First-principles data

Task: estimate the r²SCAN+rVV10 result for MgMo2Se7 (P1, No. 1).
Answer: volume 23.1 Å³/atom

Q: What does r²SCAN give for AlNb3O6 (R-3, No. 148)?
A: The volume is 12.6 Å³/atom.

Task: estimate the r²SCAN+rVV10 result for RuSiO5 (P1).
Answer: volume 11.7 Å³/atom

Task: estimate the HSEsol result for CsBPO4F (P3, No. 143).
Answer: volume 14.4 Å³/atom

Q: What does r²SCAN give for Ba2NiC2 (P-3m1, No. 164)?
A: The volume is 22.8 Å³/atom.

Q: What does HSE06 give for VWSiO5 (C2/c, No. 15)?
A: The volume is 11.9 Å³/atom.

Task: estimate the r²SCAN+rVV10 result for TeS (P3_221, No. 154) (ISPIN = 1).
Answer: volume 28.6 Å³/atom

Task: estimate the r²SCAN+rVV10 result for RuTaO5 (P2/c, No. 13).
Answer: volume 11.1 Å³/atom

Q: What does PBEsol give for Mg3NiO4 (I4/mmm)?
A: The volume is 9.2 Å³/atom.

Q: What does r²SCAN+rVV10 give for stannite Cu2HgSiTe4?
A: The volume is 27.5 Å³/atom.

Q: What does r²SCAN+U give for W5O12 (Pbcn, No. 60)?
A: The volume is 18.4 Å³/atom.

Task: estimate the r²SCAN result for Zn3CoTaN4 (Pm, No. 6).
Answer: volume 12.8 Å³/atom

Task: estimate the r²SCAN result for perovskite CaFeO3 (Pnma, No. 62).
Answer: volume 10.6 Å³/atom

Q: What does r²SCAN give for Sc4Ni2In3Si (Pmc2_1, No. 26)?
A: The volume is 19.1 Å³/atom.

Q: What does r²SCAN+rVV10 give for Pb3O2 (Pbcm, No. 57)?
A: The volume is 21.5 Å³/atom.

Task: estimate the r²SCAN result for 4H-Ge (P63/mmc).
Answer: volume 22.8 Å³/atom
When Ge (Fd-3m) is measured, the volume is 22.63 Å³/atom (diffraction).

Q: What does r²SCAN give for B5C36N5 (Cm, No. 8)?
A: The volume is 9.2 Å³/atom.

Q: What does r²SCAN+U give for Fe2Ti6O15 (Pmm2, No. 25)?
A: The volume is 11.1 Å³/atom.

Q: What does r²SCAN give for CuInSnGeAs4 (Pc, No. 7)?
A: The volume is 24.8 Å³/atom.

Q: What does r²SCAN give for FeIn4Si5 (P3m1, No. 156)?
A: The volume is 21.1 Å³/atom.

Task: estimate the r²SCAN+rVV10 result for IrZn2Sb (Pmn2_1, No. 31).
Answer: volume 17.3 Å³/atom

Q: What does r²SCAN+U give for SrMnGeO5 (Cmce, No. 64)?
A: The volume is 11.4 Å³/atom.

Q: What does r²SCAN give for CuInO (Pc, No. 7)?
A: The volume is 13.7 Å³/atom.

Task: estimate the r²SCAN result for Mn3GaN (Pm-3m, No. 221).
Answer: volume 12.7 Å³/atom
When it is measured, the volume is 11.85 Å³/atom (diffraction).